DFT results

[r2SCAN meta-GGA] MgCu2-type TmPt2: cell length a = 7.586 Å; vs measured: a = 7.556 Å (diffraction)
[AM05] HfAu3 in Pmmn: cell length a = 4.774 Å, cell parameter along the b axis = 5.985 Å, c-axis length = 4.886 Å
[vdW-DF3-opt2] NaYTe4O10 in P4_2/nbc: cell length a = 8.931 Å, c-axis length = 13.454 Å; vs measured: a = 8.934, c = 13.485 Å (298 K, diffraction)
[DFT (PBE)] β-CdP2 in P4_32_12: cell length a = 5.360 Å, c-axis length = 19.971 Å; vs measured: a = 5.29, c = 19.74 Å (tetragonal, ZnP2 type)
[revPBE+D3] cubic CsPbCl3 in Pm-3m: cell length a = 5.705 Å; vs measured: a = 5.605 Å (cubic)
[r2SCAN0] hexagonal HoMnO3 in P6_3cm: cell length a = 6.070 Å, c-axis length = 11.338 Å; vs measured: a = 6.134, c = 11.41 Å (hexagonal, LuMnO3 type, prepared at 1400 °C, air-quenched)
[DFT (PBEsol)] ZrSeS in P3m1: cell length a = 3.682 Å, c-axis length = 6.025 Å
[revPBE+D3] Ba2YbTaO6 in Fm-3m: cell length a = 8.426 Å; vs measured: a = 8.39 Å (diffraction)
[r2SCANh] RbAuI3 in C2/m: cell length a = 13.405 Å, cell parameter along the b axis = 7.949 Å, c-axis length = 9.000 Å, interaxial angle β = 117.52 deg; vs measured: a = 13.447, b = 7.873, c = 8.767 Å (single crystal, 200 K, single-crystal X-ray diffraction, on the paper's own axes)
[SCAN] KY(TeO3)2 in Pnma: cell length a = 13.529 Å, cell parameter along the b axis = 6.006 Å, c-axis length = 8.545 Å; vs measured: a = 13.563, b = 5.991, c = 8.56 Å (298 K, diffraction, on the paper's own axes)
[DFT (PBEsol)] hexagonal perovskite Ba5Nb4O15: cell length a = 5.768 Å, c-axis length = 11.726 Å; vs measured: a = 5.795, c = 11.788 Å (298 K, diffraction)
[AM05] smithsonite (ZnCO3) in R-3c: cell length a = 4.663 Å, c-axis length = 15.000 Å; vs measured: a = 4.653 Å (smithsonite)
[optB88-vdW] β-Ga2Se3 in Cc: cell length a = 6.760 Å, cell parameter along the b axis = 11.815 Å, c-axis length = 6.748 Å, interaxial angle β = 108.85 deg; vs measured: a = 6.66 Å (diffraction structure determination, on the paper's own axes)
[vdW-DF2] fluorite-type SrCl2 in Fm-3m: cell length a = 7.114 Å; vs measured: a = 6.98 Å (C1 (fluorite or antifluorite type))
[r2SCAN+D4] Zn3P2S8 in P-4n2: cell length a = 7.762 Å, c-axis length = 9.077 Å; vs measured: a = 7.823, c = 9.053 Å (diffraction)
[r2SCAN+rVV10] β′-Ni2TiAl: cell length a = 5.832 Å; vs measured: a = 5.87 Å (Cu2AlMn type (L21))